compound  space group  case  functional  remark  result  lab value
rhombohedral GaAlAsSb  R3m  -  rev-vdW-DF2  -  volume 27.0 A^3/atom  -
orthorhombic ScAlN2  Pna21  -  PET-MAD-S 1.6+D3(BJ) (machine-learned potential)  -  volume 12.0 A^3/atom  -
monoclinic Hf3SnO8  C2/c  -  r²SCANh  doubtful: it includes the strain energy of another functional's geometry  ΔE vs. Amm2 order -5.187 meV per atom  -
monoclinic Na3WN3  Cc  biaxially strained by +0.5% in the (010) plane  PBE0@PBE  -  computed direct band gap 3.499 eV  -
cubic CuAlCr4S8  F-43m  biaxially strained by -0.5% in the (111) plane  DFT-PBE  -  largest on-site spin moment 2.896 μB; E(ε) − E(0) 0.537 meV per atom; average of the two in-plane principal stresses (tension taken as positive) -0.874 GPa  unstrained CuAlCr4S8 (F-43m): ordered moment 2.2 μB (for Cr, 2 K, powder neutron diffraction)
tetragonal BaMnSb2  I4/mmm  uniaxial strain ε = -1.5% along [110]  AM05  -  computed energy band gap 0.00 eV  -
In6As5Sb  P3m1  -4.5% biaxial strain in the (11-20) plane, other dimensions held  DFT-PBEsol  -  E(ε) − E(0) 50.93 meV per atom; average of the two in-plane principal stresses (tension taken as positive) -6.810 GPa  -
rhombohedral magnesium silicon arsenide  R-3m  -  DFT-PBEsol  -  volume 18.7 A^3/atom  -
Cu2GaN2I  I-4m2  -  BLYP  -  E_form 0.34 eV/atom  -
orthorhombic IrNiGeSi  Pmc21  uniaxial strain ε = +3.6% along [001]  DFT-r2SCAN  -  DOS near EF (about ±0.2 eV) 0.348 states/eV per atom; uniaxial stress σ (positive in tension) 6.832 GPa  -
trigonal lanthanum oxyselenide  P-3m1  -  DFT-r2SCAN  -  hole eff. mass (directional harmonic avg.) 1.002 m₀  -
orthorhombic VNbO4  Cmmm  at the lattice parameters of TaNbO4  DFT-HSE06  -  net spin moment 0.33 μB/atom  -
orthorhombic Pb2ZrHfO6  Pmm2  biaxially strained by +2% in the (001) plane  DFT-r2SCAN  doubtful  hole eff. mass (directional harmonic avg.) 0.650 m₀  -
trigonal GeSc4Te7  P-3m1  -  rev-vdW-DF2  -  volume 29.3 A^3/atom  -
Na2AuScF6  Fm-3m  -  PET-MAD-S 1.6 (machine-learned potential)  -  lowest q = 0 optical phonon frequency ν_opt (minus sign if imaginary) -145.2 1/cm  -
orthorhombic Ti2NbMo3  Cmmm  biaxially strained by +2.4% in the (001) plane  MACE-MPA-0 (machine-learned potential)  -  volume 16.7 A^3/atom  -